| formula | space group | system | theory | remark | result | expt. |
|---|---|---|---|---|---|---|
| tetragonal TiRuNiAl(110) slab | No. 99 | 8.6 Å slab | DFT-PBE | - | mean density of states in a window of roughly ±0.2 eV centred on E_F 0.484 states/eV per atom | - |
| rhombohedral BiSbSe₃ | No. 160 | 2D sheet, number of layers: 1 | DFT-HSE06 | doubtful | ionization potential 6.08 eV | - |
| orthorhombic LiLa₄CuO₈ | No. 65 | neutral F interstitial defect (Fᵢ), 28-atom simulation cell | HSEsol | doubtful | calculated widest gap in the density of states around E_F 1.633 eV | - |
| alpha-Si₃N₄ | - | - | DFT (LDA) | - | unit-cell edge length a 7.738 angstrom; lattice parameter c 5.608 angstrom | a = 7.759, c = 5.613 Å (α) |
| hexagonal TiPdGe | No. 189 | - | DFT-r2SCAN | - | unit-cell edge length a 6.594 angstrom; lattice parameter c 3.722 angstrom; ρ_calc 8.065 g/cc; ⟨d_NN⟩ 2.563 angstrom; shortest nearest-neighbor distance 2.477 angstrom | a = 6.603, c = 3.7 Å (X-ray diffraction) |
| NiSb2 | Pnnm | (010) surface, 6.4 Å film | DFT-PBE | - | mean density of states in a window of roughly ±0.2 eV centred on E_F 0.898 states/eV per atom | - |
| monoclinic NaLiTaNbO₆ | No. 5 | - | DFT-PBE | doubtful: it includes the strain energy of another functional's geometry | excess enthalpy over a mechanical mixture of C2 Li₂TaNbO₆ and C2 Na₂TaNbO₆ -5.057 meV per atom | - |
| BN | P-6m2 | sheet, 3 layers | DFT-r2SCAN | - | ionization potential 6.02 eV | - |
| GaB5P3As3 | P3m1 | Ge substituting for B (site 3 of 5), 1 in 15 | MACE-MPA-0 (machine-learned potential) | - | energy of substitution 1.58 eV | - |
| monoclinic GaAl₄As₃Sb₂ | No. 8 | neutral Sb antisite on the Al site (SbAl) (site 1 of 4), 30-atom simulation cell | DFT-PBE | - | mean radial displacement of the defect's first coordination shell (positive outward) 0.258 angstrom; greatest distance moved by any host atom 0.329 angstrom | - |
| rhombohedral InAlAsSb(112̄0) slab | No. 160 | 6.5 Å slab | PBE+D3 | - | calculated min. direct gap 0.443 eV | - |
| monoclinic Ta₃Se₃S | No. 8 | - | DFT-r2SCAN | doubtful: it includes the strain energy of another functional's geometry | excess enthalpy over a mechanical mixture of C2/m Ta₃S₄ and C2/m Ta₃Se₄ 26.45 meV per atom | - |
| rhombohedral IrCuAl₄ | No. 166 | - | DFT-PBE | without LO-TO splitting | highest optical phonon frequency at Γ 307 cm^-1 | - |
| Cu2Sb-type Fe₂As | - | neutral As vacancy (VAs), 24-atom simulation cell, As-rich chemical potentials | MACE-MPA-0 (machine-learned potential) | - | E_f 1.74 eV | - |
| InGaSSe | - | substitutional As on the S site (AsS) in a sheet, substituted fraction x = 1/9 | HSE06@PBE | - | calculated widest gap in the density of states around E_F 1.330 eV; calculated energy separation between the highest filled and lowest empty states 0.817 eV; maximum local spin moment 0.191 μB | - |
| monoclinic SnSi₂O₆(001) slab | No. 15 | 5.1 Å slab | DFT-PBE | - | surface formation energy 1.43 J/m^2 | - |
| orthorhombic YRe₂SiB | No. 63 | - | DFT-PBE | - | mean density of states in a window of roughly ±0.4 eV centred on E_F 0.517 states/eV per atom | - |
| rhombohedral LiVO₂(112̄0) slab | No. 166 | 6.9 Å slab | DFT-r2SCAN | - | E_vac − E_F 3.29 eV | - |
| K2NiF4-type Rb2MgF4 | I4/mmm | Na substituting for Mg, 1 in 5 | DFT-PBE | doubtful: it includes the strain energy of another functional's geometry | energy of substitution 5.34 eV | - |
| tetragonal HfZrO₄ | No. 119 | substitutional F on the O site (FO) (next to 1 Hf and 2 Zr), doped with 12.5% fluorine | DFT-PBEsol | - | unit-cell edge length a 4.066 angstrom; lattice parameter c 10.38 angstrom; doped-site bond distance d_avg, averaged over the 3 nearest neighbours 2.206 angstrom; ΔV_atom/V_atom 1.686 % | - |
| BaCr2As2 | I4/mmm | (101) surface, 3.8 Å film | DFT-PBEsol | not the ground state | E_vac − E_F 3.90 eV | - |
| CrNb2CN2 | Imm2 | (010) surface, 4.3 Å film | DFT-PBEsol | - | surface formation energy 1.34 J/m^2 | - |
| monoclinic In₂Al₃Ga₅N₁₀ | No. 6 | - | AM05 | doubtful: it includes the strain energy of another functional's geometry | E_f -0.46 eV atom⁻¹ | - |
| monoclinic GaAl₆As₇ | No. 8 | neutral As vacancy (VAs) (site 6 of 7), 42-atom simulation cell | DFT-PBE | - | maximum local spin moment 0.064 μB | - |
| monoclinic Zn₄S₃Se(010) slab | No. 8 | 3.8 Å slab | PBE0@PBE | - | electron affinity χ 2.49 eV | - |
| trigonal Al₃PAs₂(112̄0) slab | No. 156 | 10.0 Å slab | DFT-r2SCAN | - | ionization potential 5.71 eV | - |
| rhombohedral RuCo₃Si₄ | No. 146 | substitutional Bi on the Si site (BiSi) (next to 5 Co, 2 Ru and 6 Si), doped with 6.25% bismuth | DFT-PBE | - | unit-cell edge length a 6.484 angstrom; lattice parameter c 7.951 angstrom; doped-site bond distance d_avg, averaged over the 13 nearest neighbours 2.754 angstrom; ΔV_atom/V_atom 4.087 % | - |
| rhombohedral Sb₂Se₂Te | No. 160 | 2D sheet, number of layers: 1 | HSE03 | doubtful | ionization potential 5.06 eV | - |
| NbIr3 | - | (111) film, about 9 Å thick, with Rh for the outermost Ir | WC | - | E_vac − E_F 5.11 eV | - |
| wurtzite GaP | P63mc | (10-10) surface, 13.4 Å film | DFT-PBE | - | surface formation energy 0.64 J/m^2 | GaP (zinc-blende, F-43m): surface energy 1.9 J/m² ((110) face) |
| GaAl5PSb4As | Pm | - | PET-OMat-S (machine-learned potential) | - | average volume per atom 27.3 A^3/atom | - |
| Heusler TiRu₂Al | No. 225 | substitutional Ga on the Al site (GaAl), substituted fraction x = 1/8 | DFT-r2SCAN | - | unit-cell edge length a 6.058 angstrom; doped-site bond distance d_avg, averaged over the 8 nearest neighbours 2.630 angstrom; ΔV_atom/V_atom 0.049 % | - |